Computed values

CsCl-type HgLa in #221 / MACE-MPA-0 (machine-learned potential) / cell volume per atom: 30.1 Å³ per atom; vs lab value: volume 28.25 Å³/atom (diffraction)
MoN2Ti in #187, (0001) in-plane biaxial strain of -1% / PET-MAD-S 1.6 (machine-learned potential) / cell volume per atom: 9.8 Å³ per atom